Simulation summary

Within r²SCAN, AuUSi in #187 is found to have a net magnetic moment of 0.0 μB per atom.

LuRhIn5 in P4/mmm was studied in r²SCAN, where its bulk modulus equals 81 GPa.

Within r²SCAN, TaLiO$_2$ in #160 is found to have a shear modulus of 90 GPa and a Young's modulus of 230 GPa.

Mo$_3$RbAs$_3$ in #176 was studied in r²SCAN, where its formation energy equals -0.3 eV per atom.

Sc2Hf2Os2Cu in I4mm was studied in r²SCAN, where its largest atomic moment equals 0.32 μB, its magnetisation equals 0.00 T, its size of the spin polarisation at Fermi level equals 0.0 % and its lead of parallel spins over the best other order equals -1.9 meV per magnetic atom.

Within GGA-PBE, K5AuP2 in P63/mmc is found to have a calculated least direct gap of 0.53 eV.

Within HSE, SnP$_2$F$_2$ in #6 is found to have a calculated band gap of 1.4 eV.

K2TlTaTe4 in I-42m was studied in r2SCAN+rVV10, where its volume equals 37 Å³ per atom.

Co$_2$BaO$_4$ in #4 was studied in r2SCAN+U, where its largest atomic moment equals 2.69 μB, its magnetisation equals 0.00 T and its lead of parallel spins over the best other order equals -275 meV per magnetic atom.

Mn$_3$FeO$_8$H in #6 was studied in r²SCAN, where its bulk modulus equals 208 GPa.

Within GGA-PBE, B19 TiPt in Pmma is found to have a volume of 16 Å³ per atom. When TiPt (Pm-3m) is measured, the volume is 16.26 Å³/atom (diffraction).

Na$_4$SiO$_4$ in #2 was studied in r²SCAN, where its net magnetic moment equals 0.0 μB per atom.

CuS in Pmmn was studied in GGA-PBE, where its density equals 4.26 g/cm³, its energy above competing phases equals 251 meV/atom, its cohesive energy equals 3.24 eV/atom and its states at Fermi level equals 0.69 per eV per atom. Experimentally, CuS (P63/mmc) has a density of 4.68 g/cm³ and a cohesive energy of 668 kJ/mol (heats of formation).

Within HSE, beta-HfNBr in #166 is found to have a calculated least direct gap of 3.47 eV, a density of 7.43 g/cm³ and an energy above competing phases of 9 meV/atom.

Within HSEsol, Tl$_2$TeCl$_6$ in #225 is found to have a net magnetic moment of 0.0 μB per atom.

Within GGA-PBE, HgPdDy in #189 is found to have a density of 11.93 g/cm³, an energy above competing phases of -22 meV/atom and a states at Fermi level of 0.78 per eV per atom.

Within r²SCAN, Cs2NSe6 in P-1 is found to have a net magnetic moment of 0.0 μB per atom.

CuRbO$_2$ in #63 was studied in r²SCAN, where its volume equals 19 Å³ per atom. Measurements on it find a volume of 19.50 Å³/atom (diffraction).

Within r²SCAN, Mn6B2H in I4/mcm is found to have a largest atomic moment of 2.84 μB, a magnetisation of 0.00 T and a size of the spin polarisation at Fermi level of 0.0 %.

Within r2SCAN+rVV10, BiMgCs in #129 is found to have a formation energy of -0.6 eV per atom.

Within r²SCAN, Ba3Nb2Mo2O13 in I4/mmm is found to have a volume of 14 Å³ per atom.

Fe$_2$MgF$_6$ in #12 (element: Fe) was studied in PBEsol+U+V (U and V by linear response), where its largest moment of an atom by PBEsol+U+V equals 3.44 μB.

Within optB86b-vdW, P$_2$O$_2$I$_5$Cl in #1 is found to have a net magnetic moment of 0.0 μB per atom.

Within r2SCAN+rVV10, CaLi$_2$As$_2$ in #139 is found to have a volume of 19 Å³ per atom.